First-principles data

Within r2SCAN, 1T-SnSe$_{2}$ is found to have a calculated minimum direct band gap of 1.211 eV. In the lab, it shows a smallest direct gap of 1.62 eV (CdI2 type, single crystal, 300 K, forbidden direct transitions, optical absorption edge).
Within r2SCAN, AuAgGa2 [Fm-3m] (remark: doubtful: it includes the strain energy of another functional's geometry) is found to have a formation energy of 0.04 eV per atom.
NaAuClI [Pmm2] was studied in PBE+D3(BJ), where its formation energy equals -0.82 eV per atom.
Bi$_{2}$O$_{2}$Se [I4/mmm, #139] (-1.5% uniaxial strain parallel to [001]) was studied in PBEsol, where its V/N equals 18.1 Å^3/atom. As measured, unstrained Bi2O2Se (I4/mmm) has a volume of 18.49 Å³/atom (diffraction).
ZrHf$_{2}$S$_{6}$ [C2/m, #12] (-3% equibiaxial strain in (001)) was studied in PBE+D3(BJ), where its hole conductivity effective mass (directional harmonic mean) equals 0.328 m₀, its E$_{strained}$ − E$_{unstrained}$ equals 22.10 meV per atom and its mean in-plane stress σ$_{∥}$ (positive = tensile) equals -5.641 GPa.
ordered Ta$_{0.75}$Nb$_{0.25}$P [Pmm2, #25] was studied in PBEsol, where its density of states within about 0.2 eV of the Fermi energy equals 0.177 states/eV per atom.
half-Heusler PtYSb (-1% equibiaxial strain in (001)) was studied in PBEsol, where its minimum optical phonon frequency ω$_{min}$ at the Γ point (imaginary modes negative) equals 134.1 1/cm.
Al$_{2}$ScBiO$_{6}$ [I-42m, #121] (at 4 GPa) was studied in PBEsol, where its calculated E$_{gap}$ equals 2.70 eV.
Within revPBE, Nb$_{2}$TaN$_{3}$ [Immm, #71] is found to have a density of states within about 0.2 eV of the Fermi energy of 0.462 states/eV per atom.
Within PBE, CsCl-type RuSi [Pm-3m] (at 4.5 GPa) is found to have a transverse acoustic velocity v$_{T}$ in polycrystalline form of 3.678 km/s and a θ$_{D}$ from the mean sound velocity of 528.9 K.
Within PBE, Sn$_{7}$FeNb$_{10}$ [P-31m, #162] is found to have a formation energy of -0.11 eV per atom.
α-Ga2O3 [R-3c] was studied in PBEsol, where its minimum optical phonon frequency ω$_{min}$ at the Γ point (imaginary modes negative) equals 150.8 1/cm, its orientationally averaged electronic relative permittivity ε$_{r}$,∞ equals 4.371, its long-wavelength index of refraction (isotropic average) equals 2.091 and its optical birefringence (extraordinary minus ordinary) equals -0.030. Experimentally, it has an electronic permittivity of 3.69 (α, corundum). Experimentally, Ga2O3 (R-3c) has a refractive index of 2.01 (film, 269 nm, at 633 nm, spectroscopic ellipsometry).
Within PBEsol, ReWO$_{6}$ [P4/mmm, #123] is found to have an a-axis lattice constant of 5.357 angstrom, a cell length c of 3.786 angstrom, a ρ of 7.123 g cm⁻³, an average distance from each atom to its closest neighbor of 1.884 angstrom and a longest O bond length in the first coordination shell of 1.909 angstrom.
Hg$_{6}$CdCaS$_{8}$ [P-42m, #111] (at 2 GPa) was studied in PBEsol, where its hole conductivity effective mass (directional harmonic mean) equals 0.172 m₀.
Au5Sn [R32] (-4.5% uniaxial strain along [1-100], other dimensions held) was studied in PBE, where its density of states within about 0.2 eV of the Fermi energy equals 0.258 states/eV per atom, its E$_{strained}$ − E$_{unstrained}$ equals 20.20 meV per atom and its uniaxial normal stress (compression negative) equals -8.452 GPa.
Within PBE, PtHfSi [F-43m, #216] is found to have a ρ of 11.71 g cm⁻³, an average distance from each atom to its closest neighbor of 2.645 angstrom, an a-axis lattice constant of 6.108 angstrom and a mean distance d$_{avg}$ of the 4 nearest atoms from the Hf site of 2.645 angstrom.
Within GW (G0W0@PBE), rhombohedral ScBi2AlO6 [R3, no. 146] is found to have a calculated minimum direct band gap of 3.924 eV.
Within PBEsol, cubic Si$_{3}$N$_{4}$ is found to have a minimum optical phonon frequency ω$_{min}$ at the Γ point (imaginary modes negative) of 309.2 1/cm and an orientationally averaged electronic relative permittivity ε$_{r}$,∞ of 5.314. In the lab, Si3N4 (amorphous) shows an electronic permittivity of 3.8.
Within PBEsol, Ni$_{2}$Al$_{3}$ [R-3m, #166] is found to have an a-axis lattice constant of 2.744 angstrom, a cell length c of 30.70 angstrom, a ρ of 4.936 g cm⁻³, an average distance from each atom to its closest neighbor of 2.476 angstrom, a minimum first-shell distance around Al of 2.409 angstrom and a longest Al bond length in the first coordination shell of 2.827 angstrom. When Ni2Al3 (P-3m1) is measured, the density is 4.787 g/cm³ (X-ray).
Al$_{2}$CoRu [Fm-3m, #225] (-2.4% [111] uniaxial strain, lateral dimensions fixed) was studied in PBEsol, where its density of states within about 0.2 eV of the Fermi energy equals 0.502 states/eV per atom, its mean Fermi velocity ⟨v$_{F}$⟩ equals 4.735 10⁵ m/s, its E$_{strained}$ − E$_{unstrained}$ equals 9.192 meV per atom and its uniaxial normal stress (compression negative) equals -10.26 GPa.
Within PBE, ordered MgS$_{0.8}$Se$_{0.2}$ [R3m, #160] is found to have a V/N of 23.8 Å^3/atom.
Within PBEsol, ScBP$_{2}$ [Amm2, #38] is found to have a ρ of 3.161 g cm⁻³, an average distance from each atom to its closest neighbor of 2.039 angstrom, an a-axis lattice constant of 16.96 angstrom, a b lattice parameter of 5.418 angstrom, a cell length c of 5.381 angstrom and a d$_{avg}$ (P site to first-shell neighbours) of 1.906 angstrom.
4H-Cu [P63/mmc] was studied in EAM (force field), where its V/N equals 12.0 Å^3/atom. Measurements on Cu (Fm-3m) find a volume of 11.81 Å³/atom (diffraction).
Within PBE, ordered Sn$_{0.2}$Si$_{0.3}$Ge$_{0.5}$ [R3m, #160] is found to have a density of states within about 0.2 eV of the Fermi energy of 0.057 states/eV per atom.